{"formula": "Ni6In2C", "sg": "Fm-3m", "xc": "HSE06", "density of states N(E) averaged over approximately E_F ± 0.2 eV [states/eV per atom]": 0.451, "VRH shear modulus G [GPa]": 42.17, "Young's modulus (Voigt–Reuss–Hill average) [GPa]": 116.8, "single-crystal elastic constant C11 [GPa]": 209.6, "single-crystal elastic constant C12 [GPa]": 147.8, "single-crystal elastic constant C44 [GPa]": 51.90}
{"formula": "Hf2ZrSeTe5", "sg": "#156", "case": "under 6 GPa pressure", "xc": "HISS+SOC", "theoretical E_g [eV]": 0.00}
{"formula": "CaAlGaTe4", "sg": "#40", "xc": "r2SCAN", "ΔE_f [eV/atom]": -0.87}
{"formula": "Au3AsTe4", "sg": "#121", "case": "biaxial ε_∥ = +1.5%, (001) plane", "xc": "r2SCAN", "remark": "without LO-TO splitting", "ω_max(Γ) [cm^-1]": 168}
{"formula": "LiAgSe", "sg": "#216", "xc": "r2SCAN", "lowest ω_opt(Γ) (< 0 if imaginary) [cm^-1]": 112.3}
{"formula": "Sr2OIBr", "sg": "#46", "xc": "PBEsol", "CBM effective mass [m0]": 0.31}
{"formula": "FeRh3Al2", "sg": "#123", "xc": "HSE06", "ΔE_f [eV/atom]": -1.09}
{"formula": "RbAcSe2", "sg": "#194", "xc": "optB86b-vdW", "ΔE_f [eV/atom]": -1.84}
{"formula": "MoCuNi2", "sg": "#119", "xc": "AM05", "density of states N(E) averaged over approximately E_F ± 0.2 eV [states/eV per atom]": 1.038, "Fermi-surface average of v_F [10⁵ m/s]": 2.178}
{"formula": "Cd3Sn2SeTe4", "sg": "#107", "xc": "r2SCAN", "lowest ω_opt(Γ) (< 0 if imaginary) [cm^-1]": -53.41}
{"formula": "Ga4P2AsSb", "sg": "#115", "xc": "PBEsol", "hole effective mass m_h* harmonically averaged over directions [m0]": 0.108, "VRH shear modulus G [GPa]": 43.13, "Young's modulus (Voigt–Reuss–Hill average) [GPa]": 107.5, "single-crystal elastic constant C11 [GPa]": 137.8, "single-crystal elastic constant C12 [GPa]": 24.52}
{"formula": "Hf2CuRh", "sg": "P4/mmm", "xc": "HSE06", "atomic volume [Å^3/atom]": 17.1}
{"formula": "CaPdP2O6", "sg": "R3", "xc": "r2SCAN", "remark": "doubtful: the cell is unstable against strain in DFT", "single-crystal elastic constant C11 [GPa]": 68.69, "single-crystal elastic constant C12 [GPa]": 23.12, "single-crystal elastic constant C13 [GPa]": 2.13, "single-crystal elastic constant C33 [GPa]": 23.72, "single-crystal elastic constant C44 [GPa]": -11.16}
{"formula": "Ag2Cu", "sg": "I4/mmm", "xc": "LDA", "atomic volume [Å^3/atom]": 14.4}
{"formula": "Ta4Pd5Pt", "sg": "#65", "xc": "PBEsol", "atomic volume [Å^3/atom]": 15.6}
{"formula": "SrSnSeO6", "sg": "#149", "case": "fixed CaSnSeO6 cell", "xc": "r2SCAN", "remark": "without LO-TO splitting", "ω_max(Γ) [cm^-1]": 728}
{"formula": "Pb5S2Se2Te", "sg": "#160", "xc": "HSE06", "theoretical direct band gap [eV]": 0.860}
{"formula": "Ti3Ru3C2N4", "sg": "P3m1", "xc": "HSE06", "theoretical E_g [eV]": 0.00}
{"formula": "Ba2OsBiO6", "sg": "#148", "case": "+1.5% [1-100] uniaxial strain", "xc": "PBEsol", "remark": "not the ground state", "lowest ω_opt(Γ) (< 0 if imaginary) [cm^-1]": 67.55}
{"formula": "PtB", "sg": "#164", "xc": "LDA", "atomic volume [Å^3/atom]": 11.2, "observed": "PtB (P63/mmc): volume = 9.91 Å³/atom (diffraction)"}
{"formula": "epsilon-InSe", "sg": "#187", "xc": "RS-DDH", "theoretical E_g [eV]": 1.21, "observed": "band gap = 1.31 eV (4 K, near-band-edge photoluminescence peak)"}
{"formula": "CuBiS2", "sg": "Pnma", "case": "-2.4% uniaxial strain along [001], other dimensions held", "xc": "r2SCAN", "average distance from each atom to its closest neighbor [Å]": 2.357, "shortest bond length from Bi to its first coordination sphere [Å]": 2.566, "maximum distance from Bi to its first-shell neighbors [Å]": 2.670}
{"formula": "Pd7Au", "sg": "#12", "xc": "PBEsol", "mean bond length at the Pd site for 12-fold coordination [Å]": 2.759, "mean bond length at the Au site for 12-fold coordination [Å]": 2.774}
{"formula": "Ca2MoInN", "sg": "#123", "xc": "HSE06", "atomic volume [Å^3/atom]": 20.9}